With r2SCAN meta-GGA, we obtain for Y3Mg2Sn3 in P6_3/mcm a mean atomic volume of 26.7 Å³/atom.
Calculations on Ca3La2N3 in I4/mmm with r2SCAN meta-GGA yield a mean atomic volume of 22.5 Å³/atom.
Calculations on NdPd6Pb in P4/mmm with r2SCAN meta-GGA yield a mean atomic volume of 17.5 Å³/atom.
Calculations on L21 Ru2NbAl with DFT (PBE) yield a mean atomic volume of 14.8 Å³/atom. In the lab, it shows a volume of 14.43 Å³/atom (diffraction).
With r2SCAN meta-GGA, we obtain for CaTiGeO5 in C2/c a mean atomic volume of 12.1 Å³/atom.
Calculations on RbNaSe in P6_3/mmc with r2SCAN+rVV10 yield a mean atomic volume of 30.8 Å³/atom.
With r2SCAN+rVV10, we obtain for HgW2Se4 in Pmm2 a mean atomic volume of 25.2 Å³/atom.
Calculations on MgTiSeCl3 in P2_1/m with r2SCAN+U+rVV10 yield a mean atomic volume of 22.7 Å³/atom.